DFT results

Formula & Space group & System & Method & Volume [Å3/atom] & experimental value \\
\hline
YAuGe (yttrium gold germanide) & #186 & - & HSE06 & 20.8 & volume = 20.52 Å³/atom (diffraction) \\
AlBAs$_{2}$ & #160 & -1% uniaxial strain parallel to [1$\bar{1}$00] & HSE06 & 18.0 & - \\
BaLaZn3In & P3m1 & - & HSE03 & 28.0 & - \\
Fr$_{2}$AgBiCl$_{6}$ (francium silver bismuth chloride) & #225 & - & optB88-vdW & 31.7 & - \\
Pd$_{4}$AuSn intermetallic & #12 & -0.75% uniaxial strain parallel to [001] & HSEsol & 15.5 & - \\
PbMgSeS & #1 & - & PET-MAD-S 1.6 (machine-learned potential) & 26.6 & - \\
Cd$_{4}$SeTe$_{3}$ & #25 & - & Stillinger-Weber (force field) & 32.3 & - \\
GaIn$_{3}$B$_{2}$P$_{6}$ & #156 & - & r2SCAN & 20.0 & - \\
KNaSn$_{2}$Br$_{6}$ (potassium sodium tin bromide) & #146 & - & PET-OMat-S (machine-learned potential) & 37.4 & - \\
IrAlF$_{6}$ (iridium aluminum fluoride) & #148 & - & vdW-DF2 & 12.0 & - \\
Ag2GeSn & P4/mmm & - & PBEsol & 19.2 & - \\
Ta$_{2}$NbSnS$_{8}$ (tantalum niobium tin sulfide) & #25 & - & r2SCAN+D3(BJ) & 20.5 & - \\
Pb2GeSi & P3m1 & - & PBEsol & 28.9 & - \\
CaZrCu$_{2}$ intermetallic & #123 & - & SevenNet-l3i5 (machine-learned potential) & 19.7 & - \\
NaIrSeS & Cm & - & PBEsol & 18.9 & - \\
GaAlBaPo$_{4}$ & #23 & - & PET-MAD-S 1.6 (machine-learned potential) & 38.4 & - \\